Compound, Symmetry, Functional, Remark, top zone-centre optical mode [1/cm], experimental value
rhombohedral Li16Ta2P8O, #148, MACE-MPA-0 (machine-learned potential), without LO-TO splitting, 430, -
trigonal PtS2, #164, LDA, without LO-TO splitting, 353, "PtS2 (P-3m1): highest zone-centre phonon 343 cm⁻¹ (film, Raman)"